{"formula": "rhombohedral InSe", "case": "(10-10)-plane biaxial strain: -2.4%", "xc": "MACE-MPA-0+D3(BJ) (machine-learned potential)", "elastic strain energy [meV/atom]": 5.904, "average in-plane stress (tensile positive) [GPa]": -1.367}
{"formula": "triclinic AuAgLa2O4", "sg": "P-1", "case": "+1% [010] uniaxial strain", "xc": "PBEsol+D3(BJ)", "calculated energy gap [eV]": 1.83}
{"formula": "triclinic YBrClI", "sg": "P-1", "case": "+1% [010] uniaxial strain", "xc": "MACE-MPA-0+D3(BJ) (machine-learned potential)", "volume per atom [Å3/atom]": 30.6}
{"formula": "tetragonal VCs2F2I4", "sg": "I4/mmm", "xc": "BEEF-vdW", "formation energy from the elements [eV/atom]": -1.81}
{"formula": "monoclinic PbSnBeMgAs4", "sg": "C2", "case": "atomic ordering with C2 symmetry", "xc": "HSE06 hybrid DFT", "calculated energy gap [eV]": 0.58}
{"formula": "monoclinic La8As2Te4SeS", "sg": "C2/m", "xc": "HSE06 hybrid DFT", "calculated energy gap [eV]": 0.00}
{"formula": "monoclinic ZnBeSe2", "sg": "Cm", "case": "+1.6% [010] uniaxial strain", "xc": "r2SCAN meta-GGA", "electron band mass [mₑ]": 0.19}
{"formula": "rhombohedral Cu2NiCo2", "sg": "R-3m", "xc": "r2SCAN-L", "magnetic moment [Bohr magnetons per atom]": 0.80}
{"formula": "monoclinic Ti2ZrPb3O9", "sg": "Pm", "case": "+0.8% [001] uniaxial strain", "xc": "DFT (PBEsol)", "remark": "doubtful", "electron band mass [mₑ]": 0.99}
{"formula": "Ca2Ta2O7", "sg": "Fd-3m", "xc": "r2SCAN meta-GGA", "volume per atom [Å3/atom]": 13.0, "experiment": "volume 12.67 Å³/atom (diffraction)"}
{"formula": "trigonal Ga4In3BAs8", "sg": "P3m1", "xc": "GFN1-xTB (tight binding)", "volume per atom [Å3/atom]": 23.3}
{"formula": "monoclinic C5H4N2O2", "sg": "P2_1/m", "case": "-2% [010] uniaxial strain", "xc": "DD-RSH-CAM", "calculated energy gap [eV]": 6.51}
{"formula": "orthorhombic HCl", "sg": "Pnma", "case": "under 6 GPa", "xc": "HSEsol", "calculated Eg^dir [eV]": 6.683, "hole effective mass mh* harmonically averaged over directions [mₑ]": 0.982}
{"formula": "hexagonal Pd2Si", "case": "+0.75% [11-20] uniaxial strain", "xc": "DFT-LDA", "calculated energy gap [eV]": 0.00, "experiment": "unstrained Pd2Si (P-62m): band gap 0 eV (a metal, no gap)"}
{"formula": "InAl7As7Bi", "sg": "Cm", "xc": "DFT (PBEsol)", "volume per atom [Å3/atom]": 24.5}
{"formula": "Ca4Mn4P4CN3", "sg": "I4mm", "xc": "SevenNet-l3i5 (machine-learned potential)", "formation energy from the elements [eV/atom]": -0.72}
{"formula": "triclinic In4Co3FeTi8", "sg": "P1", "case": "under 12 GPa", "xc": "DFT (PBEsol)", "density of states N(E) averaged over approximately EF ± 0.4 eV [states/eV per atom]": 0.889}
{"formula": "orthorhombic V2SrO5", "sg": "Pmmn", "xc": "r2SCAN meta-GGA", "magnetic moment [Bohr magnetons per atom]": 0.00}
{"formula": "cubic ordered ZrAs0.25P0.75", "sg": "Pm-3m", "case": "lattice parameters set to Am4AsP3 values", "xc": "HSE06 hybrid DFT", "remark": "doubtful", "density of states N(E) averaged over approximately EF ± 0.2 eV [states/eV per atom]": 0.471}
{"formula": "rhombohedral CoLa2CaSrTe2O12", "sg": "R3", "xc": "HSE06 hybrid DFT", "electron band mass [mₑ]": 0.55}
{"formula": "LaYScAlO6", "sg": "R3", "case": "-1% uniaxial strain along [11-20]", "xc": "r2SCAN+rVV10", "elastic strain energy [meV/atom]": 0.973, "uniaxial stress (+ tensile, − compressive) [GPa]": -2.328}
{"formula": "orthorhombic NiPtIr2Si4", "sg": "Amm2", "xc": "PBEsol+DMFT", "largest screened d-shell local moment in the paramagnetic phase [μ_B]": 0.021, "highest instantaneous on-site magnetic moment of the d electrons [μ_B]": 0.957, "ratio of the quasiparticle effective mass to the band mass": 1.029}
{"formula": "TlHf2C MAX phase", "case": "-3% [0001] uniaxial strain", "xc": "PET-OMAD-S (machine-learned potential)", "elastic strain energy [meV/atom]": 11.18, "uniaxial stress (+ tensile, − compressive) [GPa]": -6.798}
{"formula": "tetragonal NiFe2B2", "sg": "P4/mbm", "xc": "BLYP", "density of states N(E) averaged over approximately EF ± 0.2 eV [states/eV per atom]": 0.768, "spin polarisation near the Fermi level [%]": -13.94, "maximum local spin moment [μ_B]": 1.679}